First-principles data

ordered K$_{2}$Se$_{0.8}$S$_{0.2}$ (space group I4/m) | r2SCAN+rVV10 | enthalpy of formation -1.29 eV/atom
Ca2Pd2ZnAl (space group Ibam) | r2SCAN | unscreened plasma energy of the conduction electrons 4.55 eV | smallest principal value of unscreened ħω_p 2.60 eV | lowest bulk plasmon energy 11.15 eV | −Re(ε)/Im(ε) at a wavelength of 633 nm 0.79 | fraction of incident sunlight absorbed by an opaque specimen 27 % | daylight transmittance of a 10 nm film 38 %
HfIr$_{2}$Si$_{2}$ (space group P4/nmm) | r2SCAN | unscreened plasma energy of the conduction electrons 4.00 eV | smallest principal value of unscreened ħω_p 3.26 eV | lowest bulk plasmon energy 22.34 eV | fraction of incident sunlight absorbed by an opaque specimen 48 % | daylight transmittance of a 10 nm film 29 % | spectral width of the hyperbolic regime 0.00 eV
TiPt$_{4}$Zn$_{2}$Ga (space group P4/mmm) | r2SCAN | magnitude of C$_{Q}$(Ga) 6.61 MHz | position of the highest-frequency peak in the gallium NQR spectrum 3.31 MHz
W$_{5}$O$_{11}$(PO$_{4}$)$_{2}$ (space group P2$_{1}$) | r2SCAN+U | tungsten 5d occupation number per atom 3.1 | occupied W 5d band centre relative to E$_{F}$ -6.46 eV | phosphorus 3p occupation number per atom 1.0 | occupied P 3p band centre relative to E$_{F}$ -7.68 eV | oxygen 2p occupation number per atom 4.9 | occupied O 2p band centre relative to E$_{F}$ -5.22 eV
NpRuSbH$_{2}$ (space group Cmcm) | r2SCAN | magnetic polarization J 0.70 T | DOS spin polarization at E$_{F}$ 35 %
YIrSn$_{2}$ (space group Cmcm) | r2SCAN | Y 4d contribution to N(E$_{F}$) in states per eV per Y atom 0.49 | Ir 5d contribution to N(E$_{F}$) in states per eV per Ir atom 0.48 | Sn 5s contribution to N(E$_{F}$) in states per eV per Sn atom 0.099 | Sn 5p contribution to N(E$_{F}$) in states per eV per Sn atom 0.20
Li$_{3}$AlSiO$_{5}$ (space group Pna2$_{1}$) | r2SCAN | atomic volume 9.9 Å3/atom [experiment: volume = 9.91 Å³/atom (296 K, diffraction)]
EuAmV$_{2}$O$_{8}$ (space group I$\bar{4}$m2) | r2SCAN | Drude plasma frequency 0.31 eV | rms Fermi velocity ⟨v_F²⟩^(1/2) 0.23 ×10⁵ m/s | product of electrical resistivity ρ and carrier mean free path λ 144 ×10⁻¹⁶ Ω m² | minimum plasma frequency 0.19 eV | maximum plasma energy ħω_p 0.47 eV | ρ × λ (best axis) 69.0 ×10⁻¹⁶ Ω m²
ZnC$_{6}$H$_{2}$O$_{4}$N$_{2}$·2H$_{2}$O (space group P$\bar{1}$) | r2SCAN+rVV10 shifted to the HSE06 gap | long-wavelength refractive index 1.75 | high-frequency dielectric constant 3.06 | index of refraction n for 589 nm light 1.79 | birefringence in the long-wavelength limit 0.409 | birefringence (λ = 589 nm) 0.453 | Abbe number (ν$_{d}$) 27
Ba$_{5}$Sb$_{2}$OS (space group P4/mmm) | HSE06 | calculated band gap 1.15 eV
Pr$_{2}$SiO$_{4}$(CO$_{3}$) (space group P$\bar{1}$) | r2SCAN shifted to the HSE06 gap | 589 nm refractive index for polarization 14° off the c-axis 1.77 | refractive index at 589 nm in a direction 29° from the b axis 1.84 | refractive index at 589 nm in a direction 42° from the a axis 1.86
RbPb$_{2}$MoF$_{8}$ (space group P2/m) | r2SCAN+U | average partial charge on rubidium by Bader partitioning 0.90 e | average partial charge on lead by Bader partitioning 1.62 e | average partial charge on molybdenum by Bader partitioning 2.18 e | average partial charge on fluorine by Bader partitioning -0.79 e
Mg$_{4}$PdAg$_{2}$ (space group R$\bar{3}$m) | r2SCAN (remark: metallic, and in good metals electrons carry most of the heat) | Wiedemann–Franz electronic thermal conductivity at room temperature 99 W/mK | Pugh's ratio B/G 2.26 | longitudinal sound velocity 4.41 km/s | speed of sound (transverse waves) 2.33 km/s | mean sound speed 2.60 km/s | Debye temperature T$_{D}$ 290 K | minimal lattice thermal conductivity (k$_{min}$) 0.71 W/mK
Eu$_{2}$Pt$_{2}$In (space group C2/c) | r2SCAN | atomic volume 23.8 Å3/atom
Cs$_{3}$(HSeO$_{4}$)(SeO$_{4}$) (space group P2$_{1}$/m) | HSE06 | calculated band gap 5.82 eV